Simulation summary

Cs₂CoVCl₆ (P3̄m1) was studied in r²SCAN+U+rVV10, where its largest atomic moment equals 2.60 μB, its magnetisation equals 0.00 T and its lead of parallel spins over the best other order equals -56 meV per magnetic atom.
Within r²SCAN+U, FeNF3 (R-3m) is found to have a largest atomic moment of 4.10 μB, a magnetisation of 0.00 T and a lead of parallel spins over the best other order of -84 meV per magnetic atom.
Within DFT (r2SCAN), Ag₂XeF₆ (Cmce) is found to have a largest atomic moment of 0.45 μB, a magnetisation of 0.00 T and a lead of parallel spins over the best other order of -74 meV per magnetic atom.
KCoIO₆ (Ama2) was studied in r²SCAN+U (remark: the magnetic order is undecided), where its largest atomic moment equals 0.93 μB, its magnetisation equals 0.09 T and its lead of parallel spins over the best other order equals 0.0 meV per magnetic atom.
Mn₃Br₇ (P1̄) was studied in r²SCAN+U+rVV10, where its largest atomic moment equals 4.48 μB, its magnetisation equals 0.00 T, its size of the spin polarisation at Fermi level equals 0.0 % and its lead of parallel spins over the best other order equals -6 meV per magnetic atom.
Sr₂CoFeO₆ (P4/mmm) was studied in DFT (r2SCAN), where its largest atomic moment equals 2.88 μB, its magnetisation equals 0.67 T, its size of the spin polarisation at Fermi level equals 55 % and its lead of parallel spins over the best other order equals 67 meV per magnetic atom. In the lab, SrFe0.5Co0.5O3 (alloy, Pm-3m) shows a saturation moment per atom of 0.6 μB.
Within r²SCAN+U, KFeO₂ (potassium ferrite) (P3₁21) is found to have a largest atomic moment of 3.66 μB, a magnetisation of 0.00 T and a lead of parallel spins over the best other order of -345 meV per magnetic atom. When KFeO2 (Pbca) is measured, the ordered moment is 3.91 μB (for Fe, neutron powder diffraction).
Within DFT (r2SCAN), pyrite cobalt disulfide is found to have a largest atomic moment of 1.05 μB, a magnetisation of 0.28 T, a size of the spin polarisation at Fermi level of 100 % and a lead of parallel spins over the best other order of 68 meV per magnetic atom. Experiment gives it an ordered moment of 0.9 μB (pyrite, for Co, 2 K) and a saturation moment per atom of 0.28 μB (pyrite).
Within r²SCAN+rVV10, Co2OCl2 (P-3m1) is found to have a largest atomic moment of 2.53 μB and a magnetisation of 0.00 T.
Within r²SCAN+rVV10, KMn₄BiAs₂ (P4mm) is found to have a largest atomic moment of 4.01 μB, a magnetisation of 0.00 T and a lead of parallel spins over the best other order of -332 meV per magnetic atom.
Within DFT (r2SCAN), Sc₇Tl₃ (Immm) (remark: the magnetic order is undecided) is found to have a largest atomic moment of 0.49 μB, a magnetisation of 0.20 T, a size of the spin polarisation at Fermi level of 75 % and a lead of parallel spins over the best other order of 0.0 meV per magnetic atom.
Within DFT (r2SCAN), RbNiO (Cmcm) is found to have a largest atomic moment of 0.62 μB, a magnetisation of 0.00 T and a lead of parallel spins over the best other order of -9.9 meV per magnetic atom.
Within r²SCAN+U+rVV10, Ba₄CrO₅ (Cmcm) is found to have a largest atomic moment of 2.85 μB, a magnetisation of 0.00 T and a lead of parallel spins over the best other order of -136 meV per magnetic atom.
ThCrAsN (P4/nmm) was studied in DFT (r2SCAN), where its largest atomic moment equals 3.08 μB, its magnetisation equals 0.00 T, its size of the spin polarisation at Fermi level equals 0.0 % and its lead of parallel spins over the best other order equals -177 meV per magnetic atom.
Na6CuPd2O6 (C2/m) was studied in DFT (r2SCAN) (remark: the magnetic order is undecided), where its largest atomic moment equals 0.63 μB, its magnetisation equals 0.00 T and its lead of parallel spins over the best other order equals 0.0 meV per magnetic atom.
YbUO₄ (P4/mbm) was studied in DFT (r2SCAN), where its largest atomic moment equals 0.81 μB, its magnetisation equals 0.00 T and its size of the spin polarisation at Fermi level equals 100 %.